## orthorhombic LaScO3 [Pnma]
G₀W₀@r2SCAN (with r2SCAN's spin-orbit coupling added) results
computed minimum direct band gap (G0W0+SOC): 6.97 eV
computed direct QP gap minus fundamental QP gap (G_0W_0, SOC included): 0.00 eV

## YBi15O24 [Pm, no. 6]
r2SCAN+rVV10 results
ΔHf: -1.47 eV per atom

## MoS7F48 [Im-3m]
rev-vdW-DF2 results
ΔHf: -1.88 eV per atom

## Ba15WP48 [P1]
hybrid DFT (HSE06) results
computed band gap: 1.04 eV

## vanadia [Pnma, no. 62]
derived from HSE06, and from the study of doping limits (r2SCAN+rVV10, against HSE06's band edges) results
energy difference between the n-type and p-type doping limits: 1.88 eV

## TiF [Fm-3m]
DFT (r2SCAN) results
density ρ: 4.26 g cm⁻³
cohesive energy Ec: 4.28 eV per atom
density of states at the Fermi level: 0.656 per eV per atom

## Rb6SBr4 [R-3c, no. 167]
r2SCAN+rVV10 results
ΔHf: -1.71 eV per atom

## Ba3Zr2O7 [I4/mmm, no. 139], gap: HSE06
the Bethe-Salpeter equation (on r2SCAN's bands) results
S1 exciton binding energy (BSE): 0.413 eV
first bright exciton energy above S1: 129 meV
energy of the first non-dark singlet exciton relative to the lowest singlet: 77 meV
total oscillator strength of the first bright excitonic transition: 0.86 per nm³
oscillator strength of the first bright exciton along its strongest polarization direction: 1.3 per nm³
energy of the lowest singlet exciton relative to the lowest triplet: 5.2 meV

## NaAgGa2O4 [I-4, no. 82]
DFT (r2SCAN) results
G-modulus: 30 GPa
elastic modulus: 81 GPa

## 2H-copper scandium oxide (10-10) [P63/mmc, no. 194]
r2SCAN+U+rVV10 results
IP: 5.34 eV

## Ti2Cu3 [I4/mmm]
DFT (r2SCAN) results
compression modulus: 147 GPa

## magnesiochromite (magnesium chromite), (311)-oriented surface
r2SCAN+U+rVV10 results
specific surface energy: 2.29 J/m^2

## LiHf7N8 [Fm-3m, no. 225]
DFT (r2SCAN) results
density ρ: 12.46 g cm⁻³
energy relative to the most stable decomposition products: 9 meV per atom
cohesive energy Ec: 7.14 eV per atom
density of states at the Fermi level: 0.19 per eV per atom

## YNi2Ga5 [Immm, no. 71]
DFT (r2SCAN) results
magnetization M: 0.00 μB per atom

## HfOS [P213]
DFT (r2SCAN) results
ΔHf: -2.83 eV per atom

## InAlN2 [Pmc21, no. 26], point defect Ni_In
the study of a defect in HSE06 (in r2SCAN's lattice) results
depth of the defect donor level from the conduction band edge (HSE06 hybrid functional): 2.46 eV
defect acceptor charge transition level (CTL) relative to EV from the HSE06 hybrid functional: 1.49 eV
HSE06-calculated depth ΔE of the deepest defect level from the closer of Ec and Ev: 1.04 eV

## Mn6Co5Ga [Cm]
DFT (r2SCAN) results
G-modulus: 103 GPa
elastic modulus: 254 GPa

## YCu2Zn9 [I41/amd, no. 141]
DFT (r2SCAN) results
ΔHf: -0.27 eV per atom

## Cd5TeSe4 [P3m1, no. 156]
hybrid DFT (HSE06) results
computed band gap: 0.86 eV
experiment: CdSe0.8Te0.2 (alloy, P63mc): band gap = 1.56 eV (film, optical absorption)

## SrMg3Ag2 [P6/mmm, no. 191]
r2SCAN+rVV10 results
compression modulus: 46 GPa

## SrRu2B2 [Fddd], (110) surface
DFT (r2SCAN) results
specific surface energy: 1.59 J/m^2

## BeSnAsP [Cc, no. 9], point defect Li_Be
a hydrogen-like model (on r2SCAN's band mass) results
remark: a hydrogen-like estimate
depth of the defect's deepest level from the nearer band edge: 0.03 eV
depth of the impurity acceptor level above the top of the valence band: 0.03 eV

## MgRhBi2 [P-3m1], (20-21) surface
DFT (r2SCAN) results
specific surface energy: 0.73 J/m^2

## Mg2ZnTe3 [Cc, no. 9]
r2SCAN+rVV10 results
hydrogenic donor ionization energy ED: 38.5 meV
aB* of a hydrogen-like donor: 22.9 Å
static permittivity εs in the screened Coulomb potential of a point charge: 8.2